DFT results

DFT-r2SCAN run on W2MoAl [Ama2, no. 40] finished: dimensionless electron–phonon coupling λel-ph = 0.412, electron mean free path at 300 K = 5.836 nm
PET-OMat-S (machine-learned potential) run on ordered ZnS0.2Se0.6Te0.2 [Imm2, no. 44] finished: formation energy from the elements = -0.66 eV per atom
BLYP run on FeAuNi [I4mm, no. 107] (remark: doubtful: it includes the strain energy of another functional's geometry) finished: formation energy from the elements = 0.18 eV per atom
rVV10 run on Ti2S3 [R-3m] (remark: doubtful: it relaxed to a cell whose proportions differ from the given one's by over 8%) finished: V/N = 18.2 Å³/atom
DFT-r2SCAN run on Tl2SeI4 [I4/mmm, no. 139] finished: cell parameter a = 8.123 Å, unit cell dimension c = 8.997 Å, calculated density = 5.569 g cm⁻³, mean nearest-neighbour distance = 3.057 Å
DFT-HSE06 run on BeO [P42/mnm] (remark: without LO-TO splitting) finished: highest-frequency Γ mode without LO–TO splitting = 1000 cm⁻¹ [lab value: BeO (bromellite, P63mc): highest zone-centre phonon 1097 cm⁻¹ (Raman)]
DFT-r2SCAN run on rhombohedral PrNiO3 (remark: doubtful) finished: formation energy from the elements = -2.48 eV per atom
BEEF-vdW run on hcp titanium, [0001]–[11-20] shear strain: +3.6% finished: calculated energy band gap = 0.00 eV [lab value: unstrained Ti (P63/mmc): band gap 0 eV (a metal, no gap)]
HISS run on TiSn [P63/mmc, no. 194] finished: lowest zone-center optical phonon frequency (negative if imaginary) = 126.8 cm⁻¹
LDA+SOC run on FeCo2PdN [P4/mmm, no. 123], [110]–[001] shear strain: +3.38% finished: total magnetic moment per atom = 1.16 μB/atom
DFT-r2SCAN run on SrMoF6 [I4/m], -1% uniaxial strain along [110] (remark: doubtful: two programs disagree under PBEsol) finished: smallest first-neighbour distance of strontium = 2.375 Å, ⟨ε⊥⟩ = -0.289 %
HISS run on Ti3MoIn2 [P4/mmm, no. 123] finished: calculated energy band gap = 0.00 eV
vdW-DF-cx run on Rb4SSe [P4/mmm], -0.5% biaxial strain in the (001) plane (remark: without LO-TO splitting) finished: highest-frequency Γ mode without LO–TO splitting = 168 cm⁻¹
SCAN run on AgNiSn [P4/nmm] finished: electronic density of states near the Fermi level (within about 0.2 eV) = 0.569 states/eV per atom
DFT-r2SCAN run on Y6Sb3AsSe2 [C2, no. 5] finished: electronic density of states near the Fermi level (within about 0.4 eV) = 0.305 states/eV per atom, maximum zone-centre phonon frequency ω_max of the modelled cell = 205.0 cm⁻¹, energy relative to the composition-weighted average of Y3Sb2Se and Y3As2Se in their Immm forms = 10.37 meV per atom
rigid-ion Morse (force field) run on ordered Mg0.5Zn0.5O [Pmmn, no. 59], +2% (100) biaxial strain finished: E_strain = 8.030 meV per atom, average in-plane stress (tensile positive) = 6.729 GPa
DFT-PBEsol run on ordered In0.2Al0.8As0.2Sb0.8 [R3m, no. 160], under uniaxial strain of +1.5% in the [11-20] direction, other dimensions fixed finished: lowest zone-center optical phonon frequency (negative if imaginary) = 30.02 cm⁻¹
DFT-r2SCAN run on Pb6S5 [C2/m, no. 12] finished: electronic density of states near the Fermi level (within about 0.4 eV) = 0.150 states/eV per atom
DFT-PBEsol run on C40 tantalum disilicide, under an applied pressure of 10 GPa finished: calculated energy band gap = 0.00 eV [lab value: TaSi2 (P6422) at ambient pressure: band gap 0 eV (a metal, no gap)]
DFT-HSE06 run on FeCuN [P4/nmm], at 12 GPa finished: lowest zone-center optical phonon frequency (negative if imaginary) = 88.49 cm⁻¹
DFT (LDA) run on RbLiZrF6 [P312, no. 149] finished: V/N = 15.9 Å³/atom
PBE0 run on In4NSbPAs [Cm, no. 8] finished: V/N = 25.2 Å³/atom
MACE-MPA-0 (machine-learned potential) run on Sc2O [P63mc] finished: V/N = 15.7 Å³/atom
DFT-r2SCAN run on Ag2Pd2Ni [P2/m] (remark: doubtful) finished: S-wave velocity of the polycrystalline material = 2.015 km/s, ΘD (elastic) = 273.3 K
DFT (LDA) run on Zr3In [P63/mmc, no. 194] finished: V/N = 21.0 Å³/atom [lab value: Zr3In (Pm-3m): volume 22.18 Å³/atom (diffraction)]
r2SCAN+rVV10 run on SnSc4Se7 [P-3m1, no. 164] finished: electron effective mass m* = 1.24 m_e
PET-OMat-S (machine-learned potential) run on ordered CsNa1.5Li0.5Sb0.5As0.5 [Pm, no. 6] finished: bulk modulus K = 12 GPa
DFT-r2SCAN run on GeSi5C2 [Amm2] finished: electronic density of states near the Fermi level (within about 0.2 eV) = 0.066 states/eV per atom
optB88-vdW run on LaO2 [I41/amd, no. 141] finished: electronic density of states near the Fermi level (within about 0.2 eV) = 1.966 states/eV per atom, structural energy difference relative to the Immm form = 461.1 meV per atom
GFN1-xTB (tight binding) run on ordered Ge0.5Si1.5C3 [Cm, no. 8], under an applied pressure of 15 GPa (remark: doubtful: it relaxed to a cell whose proportions differ from the given one's by over 8%) finished: V/N = 9.7 Å³/atom
DFT-HSE06 run on ZnNi2V2O8 [Cmce, no. 64] finished: calculated density = 4.855 g cm⁻³, mean nearest-neighbour distance = 1.779 Å, cell parameter a = 6.027 Å, lattice constant b = 11.39 Å, unit cell dimension c = 8.225 Å, mean Zn–neighbor distance (6 nearest neighbors) = 2.104 Å
DFT-PBEsol run on Na3MnH6 [R-3, no. 148] finished: lowest zone-center optical phonon frequency (negative if imaginary) = 83.74 cm⁻¹